GGA-PBEsol gives the (11-20) surface of Ba2MgSn6 [P-3m1] (6.9 Å film) an E$_{surf}$ of 0.6 J m-2.
HSE06 gives a neutral Te vacancy (site 1 of 4) in BeZnTe2 [Cm] (32-atom cell) a computed widest band gap in the vicinity of the Fermi level of 2.406 eV and a computed energy gap between occupied and unoccupied states of 2.406 eV.
HSE06 predicts that the (001) facet of Ag-Al compound Ag$_{6}$Al [C2/m] (18.8 Å film) has a mean density of states in a window of roughly ±0.2 eV centred on E$_{F}$ of 0.245 states/eV per atom.
PBE0-1/3 gives a substitutional selenium impurity at the sulfur site (Se$_{S}$) (5-fold site) in sodium trithiophosphate [Cmc2$_{1}$] (4.17% Se) a computed widest band gap in the vicinity of the Fermi level of 5.333 eV and a computed energy gap between occupied and unoccupied states of 5.333 eV.
LDA predicts that In$_{2}$Y$_{6}$NO [Fm-3m] (remark: doubtful: it includes the strain energy of another functional's geometry) has a formation energy per atom of -1.5 eV per atom.
PBEsol+SOC gives the (11-20) facet of Ni-Cu compound NiCu$_{3}$ [P-6m2] (3.7 Å film) a work function φ of 4.6 eV.
GGA-PBEsol predicts that P substituting for O in MoO2 [Fm-3m] (1 in 32) (remark: doubtful: the cell isn't fully relaxed) has a computed widest band gap in the vicinity of the Fermi level of 0.303 eV and a computed energy gap between occupied and unoccupied states of 0.000 eV.
HSE06+D3(BJ) gives AlGaSe$_{2}$ (aluminum gallium selenide) [Cm] a hole effective mass (harmonic mean over directions) of 0.348 m_0, a G$_{VRH}$ of 22.17 GPa, a Hill-averaged Young's modulus of 55.29 GPa, a highest Γ-point phonon frequency of the simulation cell of 414.5 cm⁻¹, a ΔE$_{mix}$ vs. R-3m GaSe and R-3m AlSe of -15.89 meV/atom and a Poisson's ratio (Hill) of 0.247.
r²SCAN gives Cl substituting for Se (site 1 of 3) in Ta5Se8 [C2/m] (1 in 16) a mean density of states in a window of roughly ±0.4 eV centred on E$_{F}$ of 0.518 states/eV per atom.
BEEF-vdW gives Zr$_{3}$Ti$_{3}$N (zirconium titanium nitride) [P1] a cell volume per atom of 18 Å^3/atom.
GGA-PBEsol gives a substitutional bismuth impurity at the lanthanum site (Bi$_{La}$) in a sheet of LaFI$_{2}$ (1 in 9) a VBM depth below vacuum of 6.4 eV.
HISS gives the (100) surface of NiSb2O6 [P42/mnm] (4.7 Å film) a computed VBM–CBM gap of 3.6 eV. Experiment gives NiSb2O6 (tetragonal trirutile, P42/mnm) a band gap of 3.2 eV (powder, nanostructure, UV-vis absorption).